rev-vdW-DF2 predicts that Sn2PI (Pmc21) has a unit-cell parameter a of 4.084 Å, a lattice parameter b of 5.074 Å, a cell length c of 12.04 Å, a ρ of 5.261 g cm⁻³, a mean NN distance of 2.734 Å and a distance from tin to the closest atom in its first coordination shell of 2.538 Å.

MACE-MPA-0 (machine-learned potential) gives RuGe2 (Cmce) an atomic volume of 16.7 Å^3/atom.

MACE-MPA-0 (machine-learned potential) gives w-BN (P63mc) (-1.5% uniaxial strain along [11-20]) an elastic strain energy of 3.488 meV atom⁻¹ and a uniaxial normal stress (compression negative) of -12.95 GPa.

optB88-vdW predicts that tetragonal PbTiO3 (P4mm) (+2% biaxial strain in the (110) plane) (remark: doubtful) has an electron band mass of 0.88 m0.

GGA-PBE predicts that Ta3NbTi2C6 (Pm) has a density of states within about 0.4 eV of the Fermi energy of 0.321 states/eV per atom.

GGA-PBEsol predicts that orthorhombic Co2PdNi (#47) has a density of states within about 0.2 eV of the Fermi energy of 1.215 states/eV per atom, an average band velocity magnitude at EF of 2.638 10⁵ m/s, a spin polarization P close to the Fermi level of -76.65 % and a highest spin magnetic moment among all atomic sites of 1.880 Bohr magnetons.

LDA gives rhombohedral PbSiSb2 (#160) a c11 of 35.41 GPa, a c12 of 0.53 GPa, a c13 of 2.76 GPa, a c33 of 31.32 GPa and a c44 of -5.62 GPa.

GGA-PBE gives orthorhombic KLaPt2Sb2 (#25) a longest K bond length in the first coordination shell of 3.503 Å.

r²SCAN predicts that orthorhombic CdFeTa2O7 (#46) has a computed k-mesh bandgap (can be wider than the actual bandgap, values under 0.1 eV given as 0) of 0.29 eV.

HSE06@PBE gives Li4TeSeO8 (Amm2) (-1.5% biaxial strain in the (001) plane) a computed Eg of 4.33 eV.

SevenNet-0 (machine-learned potential) predicts that monoclinic Pt3PdSi4 (#6) (+1% strain applied along the [100] axis) has an atomic volume of 15.4 Å^3/atom.

MACE-MPA-0 (machine-learned potential) gives cubic NiRuCuAl (#216) a ΔEf of -0.17 eV atom⁻¹.

MACE-MPA-0 (machine-learned potential) predicts that orthorhombic RbLuTi2O6 (#38) (remark: without LO-TO splitting) has a highest optical phonon frequency at Γ of 764 cm⁻¹.

PET-OMAD-S+D3(BJ) (machine-learned potential) predicts that HfPtS2Se2 (Pm) (+6.75% shear strain between [010] and [100]) has a minimum optical phonon frequency ω_min at the Γ point (imaginary modes negative) of 75.21 cm⁻¹.

PBE+D3(BJ) gives WMo3S6Se2 (P-6m2) (remark: doubtful) a mh* (harmonic average over directions) of 0.770 m0.

GFN1-xTB (tight binding) predicts that cubic Sn4Ge3C (#215) has an atomic volume of 24.1 Å^3/atom.

r²SCAN gives cubic Sc4Se3S (#221) a ΔEf of -1.89 eV atom⁻¹.

TPSS gives tetragonal Fe2CoNi (#123) (-0.5% isotropic strain within the (100) plane) a density of states within about 0.2 eV of the Fermi energy of 1.128 states/eV per atom, an average band velocity magnitude at EF of 2.485 10⁵ m/s, a spin polarization P close to the Fermi level of -75.24 % and a highest spin magnetic moment among all atomic sites of 2.704 Bohr magnetons.

SevenNet-l3i5 (machine-learned potential) gives orthorhombic Ca2TiSnO6 (#25) (remark: without LO-TO splitting) a highest optical phonon frequency at Γ of 751 cm⁻¹.

HSE06@PBE gives a 2D sheet of zirconium disulphide (ZrS2) (same cell size and shape as ZrSe2) a computed Eg of 1.99 eV.

PET-OMAD-S (machine-learned potential) predicts that orthorhombic Ta2NS (#38) (+2.4% strain applied along the [010] axis) has an atomic volume of 13.9 Å^3/atom.

Experimentally, SiC (P63mc) has an electron mass of 0.69 m_e (6H). PBEsol+D3(BJ) predicts that 6H-SiC (P63mc) has an electron band mass of 0.49 m0.

As measured, S (rhombic α, Fddd) has a density of 2.07 g/cm³ (293 K). GGA-PBEsol predicts that S (P3221) has a ρ of 2.205 g cm⁻³, a mean NN distance of 2.078 Å, a cell length c of 4.406 Å and an average distance from the S site to its 2 nearest neighbors of 2.078 Å.

r²SCAN gives tetragonal Sn2STe (#129) (pressure: 3 GPa) a unit-cell parameter a of 4.261 Å, a cell length c of 11.93 Å, a ρ of 6.091 g cm⁻³, a mean NN distance of 2.854 Å and an average distance from the Sn site to its 6 nearest neighbors of 3.006 Å.

Stillinger-Weber (force field) gives Cd2HgTe3 (P3m1) (+2.25% shear strain between [1-100] and [11-20]) an elastic strain energy of 1.020 meV atom⁻¹ and a σ_shear of 0.421 GPa.

LDA predicts that monoclinic TiW3 (#10) (-1.5% strain applied along the [001] axis) has an atomic volume of 15.1 Å^3/atom.

r²SCAN predicts that rhombohedral Ta2Nb3N5 (#166) (pressure: 5 GPa) has a computed Eg of 0.00 eV.

GGA-PBE gives rhombohedral InLuO3 (#155) (same cell size and shape as GaLuO3) (remark: without LO-TO splitting) a highest optical phonon frequency at Γ of 691 cm⁻¹.

GGA-PBEsol gives Zr3Fe4Sb2 (P-62m) (at 6 GPa) a relative change in volume ΔV/V0 of -3.476 %.

LDA gives tetragonal Ba2ZnN2 (#139) (-3% isotropic strain within the (100) plane) (remark: without LO-TO splitting) a highest optical phonon frequency at Γ of 689 cm⁻¹.

In experiments on MoP (P-6m2), the volume is 14.35 Å³/atom (diffraction). GGA-PBEsol predicts that hexagonal molybdenum monophosphide (MoP) (#194) has an atomic volume of 14.2 Å^3/atom.

optB88-vdW predicts that orthorhombic HgPNI2 (#38) (pressure: 1 GPa) (remark: doubtful) has a mh* (harmonic average over directions) of 1.040 m0.